First-principles data

Compound & Symmetry & System & Functional & Result & experimental value \\
\hline
ordered Ga₀.₅Al₀.₅N & R3̄m & uniaxial strain ε = +0.8% along [0001] & PBE & elastic strain energy 0.937 meV per atom; uniaxial stress (tension positive) 4.318 GPa & - \\
In₂GaP₃ & I4̄m2 & - & PBEsol & formation energy from the elements -0.25 eV/atom & - \\
rutile GeO₂ & P4₂/mnm & - & HSE03 & computed bandgap energy 3.31 eV & band gap 4.68 eV (rutile, 10 K, optical absorption) \\
rock-salt PbSe & Fm-3m & +2.4% uniaxial strain along [001] & GW (G0W0 from PBEsol) & computed bandgap energy 0.64 eV & unstrained PbSe (cubic, Fm-3m): band gap 0.28 eV (direct) \\